Task: estimate the DFT-r2SCAN result for InAlGa2O6 (R3).
Answer: computed band gap 3.44 eV

Q: What does DFT (LDA) give for a two-dimensional crystal of 2H-WS2 (P63/mmc) (thickness of 2 layers)?
A: The computed band gap is 1.38 eV.
Experimentally, WS2 (P63/mmc) has an optical gap of 2.1 eV (monolayer).

Q: What does DFT-PBE give for the (110) surface of rock-salt RbH (Fm-3m) (12.6 Å film)?
A: The computed band gap is 2.42 eV.
When bulk RbH (Fm-3m) is measured, the optical gap is 4.91 eV (at an unstated temperature, by optical transmission).

Q: What does DFT-PBE give for ZnGeCSe (R3m)?
A: The computed band gap is 0.00 eV.

Q: What does DFT-PBEsol give for the (11-20) surface of CoNi (P-6m2) (4.9 Å film)?
A: The computed band gap is 0.00 eV.

Task: estimate the rev-vdW-DF2 result for a two-dimensional crystal of YTe3 (Cmcm) (thickness of 2 layers).
Answer: computed band gap 0.00 eV

Task: estimate the DFT-r2SCAN result for ordered Zr0.5Ti0.5O2(100) surface (Pmn21) (t_film = 3.9 Å).
Answer: computed band gap 4.70 eV
In the lab, bulk Zr0.5Ti0.5O2 (alloy, Pbcn) shows a band gap of 3.65 eV (diffuse reflectance at room temperature).

Task: estimate the HSE06@PBE result for a sheet of HgSbSeS2.
Answer: computed band gap 1.86 eV

Task: estimate the DFT-PBEsol result for HfMoFe2Sb2 (R3m).
Answer: computed band gap 0.38 eV

Q: What does TPSS give for a sheet of InGaSe2 (R3m) (3 layers)?
A: The computed band gap is 0.90 eV.

Task: estimate the DFT-r2SCAN result for Rh3Al (P63/mmc).
Answer: computed band gap 0.00 eV

Task: estimate the revPBE+D3(BJ) result for the (11-20) surface of InAlN2 (P3m1) (6.7 Å film).
Answer: computed band gap 1.20 eV
When Al0.5In0.5N (alloy, wurtzite, P63mc) is measured, the optical gap is 2.56 eV (film, sputtered on sapphire, degenerate n-type 10^20-10^21 cm-3, Burstein-Moss shifted).

Task: estimate the HSE06@PBE result for a two-dimensional crystal of In3GaSe3S (Pm) (layer count 1).
Answer: computed band gap 2.35 eV

Task: estimate the DFT-PBE result for berlinite AlPO4 (P3121).
Answer: computed band gap 5.61 eV
When AlPO4 (phase not stated) is measured, the optical gap is 8.1 eV.

Task: estimate the vdW-DF-C09 result for rutile RuO2.
Answer: computed band gap 0.00 eV
Experimentally, it has a band gap of 0 eV (rutile, metallic, no gap).

Task: estimate the DFT-PBEsol result for Pt2Mo-type VNi2(001) surface (Immm) (t_film = 14.8 Å).
Answer: computed band gap 0.00 eV

Q: What does HSE06@PBE give for chalcopyrite MgSiAs2 (I-42d)?
A: The computed band gap is 1.75 eV.
Experiment gives it a band gap of 1.83 eV.

Task: estimate the DFT (LDA) result for ordered Mg0.5Cd0.5S (P3m1).
Answer: computed band gap 1.87 eV

Q: What does DFT-r2SCAN give for MoSi2-type Zr2Pd(100) surface (t_film = 6.6 Å)?
A: The computed band gap is 0.00 eV.

Q: What does DFT (LDA) give for ZrTaC2(11-20) surface (R-3m) (t_film = 4.8 Å)?
A: The computed band gap is 0.00 eV.

Q: What does DFT-HSE06 give for the (010) surface of Mg2ZnO3 (Immm) (4.3 Å film)?
A: The computed band gap is 3.75 eV.

Task: estimate the DFT-PBE result for the (100) surface of Al5NP4 (Imm2) (5.6 Å film).
Answer: computed band gap 0.49 eV

Task: estimate the DFT-r2SCAN result for Ga6PN5 (P31m).
Answer: computed band gap 1.77 eV

Q: What does DFT-r2SCAN give for a two-dimensional crystal of ordered Hf0.75Ti0.25S2 (P-3m1) (thickness of 3 layers)?
A: The computed band gap is 0.88 eV.

Task: estimate the GLLB-SC result for ordered BeSe0.75S0.25 (P-43m).
Answer: computed band gap 4.21 eV

Task: estimate the RPBE result for MoReS2Te2 (Imm2).
Answer: computed band gap 0.00 eV

Task: estimate the rVV10 result for a sheet of Sn2PtS3Se3 (Cm) (2 layers).
Answer: computed band gap 0.80 eV

Q: What does HSE06@PBE give for ordered CdSe0.5Te0.5(11-20) surface (P3m1) (t_film = 6.7 Å)?
A: The computed band gap is 2.43 eV.

Task: estimate the revPBE+D3(BJ) result for InGaAlAs3 (Imm2).
Answer: computed band gap 0.54 eV

Q: What does PBE0@PBE give for spinel CdAl2S4 (Fd-3m)?
A: The computed band gap is 4.22 eV.
In experiments on CdAl2S4 (tetragonal, I-4), the band gap is 4.2 eV (approximate).

Q: What does DFT-PBE give for CdZnSeTe (P3m1)?
A: The computed band gap is 0.00 eV.

Q: What does PW91 give for TiW4(100) surface (C2/m) (t_film = 12.8 Å)?
A: The computed band gap is 0.00 eV.